Calculated properties

Tl<sub>2</sub>O (dithallium oxide) (R-3m)
functional: r²SCAN0
computed smallest direct gap: 2.01 eV

BaMn2As2 (I4/mmm)
functional: HSEsol
computed smallest direct gap: 1.23 eV

LaVO<sub>4</sub> (lanthanum orthovanadate) (P2<sub>1</sub>/c), based on the r2SCAN crystal structure
functional: an optimally tuned hybrid with spin-orbit coupling
computed smallest direct gap: 5.81 eV

α-molybdic anhydride (Pnma), structure from r2SCAN with the rVV10 vdW correction
functional: G₀W₀@r²SCAN
computed smallest direct gap: 4.61 eV
measured: MoO3 (orthorhombic alpha-MoO3, Pnma): smallest direct gap = 3.2 eV (nanostructure, diffuse reflectance spectroscopy)